DFT results

Formula  Space group  Case  Theory  Result  lab value
chalcopyrite CuAlSe₂  I4̄2d  -  PBEsol  volume 21.3 Å³/atom  volume 21.54 Å³/atom (diffraction)
Be  P63/mmc  at 5 GPa  PBE+D3  resistivity times mean free path, ρλ (along c) 24.81 10⁻¹⁶ Ω m²  -